| Formula | Space group | System | Theory | Result | measured |
|---|---|---|---|---|---|
| CsCuTeS3 | P213 | - | the study of doping limits (r²SCAN+rVV10, against HSE06's band edges) | n-type pinning energy below the CBM 1.02 eV; VBM-referenced Fermi energy at the hole-doping limit 0.67 eV; max(n-type doping limit below CBM, p-type doping limit above VBM) 1.02 eV | - |
| RbBaBiF6 | Cm | - | r²SCAN | calculated bandgap 5.71 eV | - |
| Na2SnO3 | C2/c | - | HSE | calculated direct band gap 4.43 eV; calculated E_gap with SO coupling 4.39 eV | band gap = 4.2 eV (powder, diffuse reflectance at room temperature) |
| Rh(substrate)/Ni1/Co3/Ir2/Zn1 strained by −1.5% | - | - | spin-polarised PBEsol | electron work function 4.62 eV; ideal work of separation of the cap layer 5.60 J/m2 | - |
| AcGaGe | Imma | - | GGA-PBEsol | density 8.22 g cm⁻³; electronic density of states at the Fermi level N(EF) 0.28 per eV per atom | - |
| Sm2Ti2O7 (331) surface | Fd-3m | alt. termination | r²SCAN | surface energy σ 1.24 J/m2 | - |
| Ca2AlTaO6 | R-3 | - | r²SCAN | density 5.74 g cm⁻³; signed distance to the hull of all other phases (positive above) 10 meV per atom; cohesive energy of the solid 6.63 eV atom⁻¹ | - |
| ⅔ I + ⅓ CH3 on Si(111) at −2% strain | - | - | GGA-PBEsol | grafting energy -0.272 eV per site | - |
| P-doped AlN | - | - | VASP (HSE06 on PBE+U geometries) | Et − Ev 0.9245 eV; log₁₀ Cp -8.08 cm³/s; coefficient of radiative electron capture 5.22 10⁻¹³ cm³/s | - |
| AgAl5S8 | F-43m | - | r²SCAN | density 3.20 g cm⁻³; signed distance to the hull of all other phases (positive above) 27 meV per atom; cohesive energy of the solid 4.30 eV atom⁻¹ | Ag0.5Al2.5S4 (alloy, spinel, Fd-3m): density = 3.26 g/cm³ (X-ray density) |
| VV (q = 0) in zinc-blende SiC with one Ge side atom and strain components (−0.5%, +1.4%, −1%) | - | - | r²SCAN energies of spin-polarised determinants | triplet-to-singlet excitation energy 0.17 eV | - |
| KTh2ZrAs4 | R-3m | - | r²SCAN | mean atomic volume 27.6 Å³ per atom | - |